Computed values

DFT-HSE06 run on LaSe2 [P4/nmm] finished: density of states N(E) averaged over approximately EF ± 0.2 eV = 0.130 states/eV per atom
MACE-MPA-0+D3(BJ) (machine-learned potential) run on In₂Al₂STe₃ [No. 156], -1% (0001) biaxial strain finished: atomic volume = 30.5 Å³/atom
r²SCAN+rVV10 run on Sb4SeS2 [R-3m] finished: formation energy = -0.18 eV atom⁻¹
DFT-HSE06 run on Rh₂CoPtAl₄ [No. 166] (remark: doubtful) finished: atomic volume = 13.2 Å³/atom
r²SCAN+D3(BJ) run on C14H14N4O6 [P-1], +2.4% uniaxial strain along [010] finished: CBM effective mass = 4.63 mₑ
DFT-r2SCAN run on MgAl₂O₄ spinel [No. 227], -0.5% (110) biaxial strain finished: CBM effective mass = 0.40 mₑ
DFT-PBEsol run on Zr5Te4 [I4/m], +1% uniaxial strain along [100] finished: theoretical Eg = 0.00 eV
DFT-PBEsol run on CrAu₅ [No. 65], ε_[010] = -1.2%, uniaxial finished: longest Au–neighbour distance in the first coordination sphere = 2.939 Å, mean transverse strain ε_trans = 0.561 %
DFT-HSE06 run on MoReGaC [No. 164] finished: atomic volume = 13.1 Å³/atom
DFT-r2SCAN run on RuW₃Ni₂Cu₂Al₈ [No. 69] finished: formation energy = -0.23 eV atom⁻¹
MGGAC run on CsInTlBi [No. 160], in the unit cell of CsLiTlBi finished: theoretical minimum direct energy gap = 0.382 eV
DFT-r2SCAN run on VRe [Imma] finished: calculated density = 14.24 g cm⁻³, avg. NN distance rNN = 2.604 Å, lattice parameter a = 3.022 Å, b-axis lattice constant = 4.240 Å, unit-cell parameter c = 8.634 Å, average distance from the Re site to its 8 nearest neighbors = 2.624 Å
DFT-PBEsol run on PbTl2MoWO8 [R3m] (remark: doubtful) finished: CBM effective mass = 2.26 mₑ
DFT-HSE06 run on LiAlO₂ [No. 194], external pressure of 12 GPa finished: lattice parameter a = 2.790 Å, unit-cell parameter c = 10.70 Å, calculated density = 3.036 g cm⁻³, avg. NN distance rNN = 1.745 Å, shortest O–X distance (X in the first shell) = 1.699 Å, longest O–neighbour distance in the first coordination sphere = 1.883 Å [lab value: LiAlO2 (γ-NaAlO2 type, P41212) at ambient pressure: density 2.56 g/cm³]
rev-vdW-DF2 run on Hf₃PtSe₈ [No. 1], -2% (001) biaxial strain (remark: doubtful: the gap is so narrow that the bands may be crossed or inverted) finished: theoretical Eg = 0.07 eV
rVV10 run on C₁₀H₁₀Fe [No. 14], external pressure of 4 GPa finished: frequency of the lowest Γ-point optical mode (negative values denote imaginary frequencies) = 70.25 cm⁻¹
DFT-r2SCAN run on Ti6NiPt [Pm-3] finished: density of states N(E) averaged over approximately EF ± 0.2 eV = 1.172 states/eV per atom
EAM (force field) run on TaW5Mo4 [P4/mmm], +3% biaxial strain in the (001) plane finished: atomic volume = 16.6 Å³/atom
DFT-PBEsol run on Zr₂TiCo₃Cu₆ [No. 69] finished: density of states N(E) averaged over approximately EF ± 0.4 eV = 0.385 states/eV per atom
r²SCAN+D3(BJ) run on CuSeF [No. 12] (remark: doubtful) finished: calculated density = 5.508 g cm⁻³, b-axis lattice constant = 5.053 Å, unit-cell parameter c = 7.370 Å, ∠(a, c) of the conventional cell = 90.16 deg
DFT (LDA) run on Co4N [Pm-3m] finished: density of states N(E) averaged over approximately EF ± 0.2 eV = 1.434 states/eV per atom, DOS spin polarization near EF = -75.34 %, max. atomic spin moment ms = 1.847 μ_B [lab value: Co4N (Pm-3m): ordered moment 1.48 μB (film, for Co, 300 K, XMCD)]
DFT-r2SCAN run on ScNi2Zn [P4/mmm] finished: calculated density = 6.987 g cm⁻³, avg. NN distance rNN = 2.564 Å, lattice parameter a = 3.109 Å, unit-cell parameter c = 5.599 Å, average distance from the Sc site to its 14 nearest neighbors = 2.822 Å
MS0 run on HgGa₄P₄Te [No. 160] finished: atomic volume = 22.6 Å³/atom
DFT (LDA) run on Zr₂TaTe₆ [No. 12] (remark: doubtful: it includes the strain energy of another functional's geometry) finished: formation energy = -0.67 eV atom⁻¹